DFT results

Compound, Space group, Case, Functional, Remark, Result, measured
WMoS4, P-6m2, -, PBE+rVV10L, -, computed largest spacing between adjacent energy levels near the Fermi level 0.792 eV; computed gap between the highest occupied and lowest unoccupied levels 0.792 eV, "WMoS4 (alloy, P63/mmc): band gap 1.4 eV (photoluminescence at ambient conditions)"
AuAgSn2, P-3m1, "(10-10) face, 3.7 Å film", PET-MAD-S 1.6 (machine-learned potential), -, E_surf 0.55 J/m2, -
Bi2FeAlO6, R3, "substitutional Pb on the Bi site (site 2 of 2), 1 in 8", r2SCAN meta-GGA, not the ground state, "unit-cell edge length a 5.472 Å; c lattice constant 13.61 Å; ⟨dNN⟩ (dopant site, 6-fold coordination) 2.556 Å; per-atom volume change ΔV/V0 -0.600 %", -
Si2CGe, Pmn21, -, DFT (PBE), -, density of states N(E) averaged over approximately EF ± 0.4 eV 0.177 states/eV per atom, -